Simulation summary

## ScSiGeNbO8 (space group I-4m2)
LDA results
K0: 228 GPa

## ZrN (space group P63/mmc), (10-10) surface, 5.5 Å film
WC results
E_vac − EF: 2.7 eV
measured: ZrN (Fm-3m): work function 3.9 eV

## hcp Co (space group P63/mmc), (0001) surface, 10.1 Å film
GGA-PBE results
surface energy σ: 2.2 J/m2
measured: Co (β (HCP), P63/mmc): mean surface energy 2.1 J/m²

## wurtzite GaN (space group P63mc)
GGA-PBEsol results
atomic volume: 11 Å3/atom
measured: volume 11.52 Å³/atom (diffraction)

## O2 Si1 (space group #180)
GGA-PBE results
effective mass of electrons: 0.52 m₀
measured: O2 Si1 (amorphous): electron mass 0.5 m_e (film, tunnelling effective mass, thermally grown thin oxide, Fowler-Nordheim tunnelling)

## Ge1 Hf3 O8 (space group #215), v(Hf)⁰, 24-atom cell, from the pure elements
MACE-MPA-0 (machine-learned potential) results
energy of formation: 16.5 eV

## VS2 (space group P63/mmc)
SevenNet-0 (machine-learned potential) results
remark: doubtful: it includes the strain energy of another functional's geometry
formation enthalpy: -0.8 eV per atom

## Al1 Ti1 (space group #187)
GGA-PBEsol results
atomic volume: 16 Å3/atom

## W3MoSi8 (space group P2/m), In substituting for Si (site 1 of 4), 12.5% In
r²SCAN results
average DOS within approximately ±0.4 eV of the Fermi level: 0.235 states/eV per atom

## S3 Se1 Sn1 Ti1 (space group #6), 2D slab, 2 layers
PBE+D3(BJ) results
⟨dNN⟩: 2.490 Å
height difference Δz between the highest and lowest atoms: 8.901 Å
average interlayer distance d: 5.805 Å

## Pd1 Pt3 Si4 Ti4 (space group #215)
r²SCAN results
atomic volume: 17 Å3/atom

## ordered YScAl₀.₅Ga₀.₅N₃ (space group #5)
GGA-PBEsol results
formation enthalpy: -1.4 eV per atom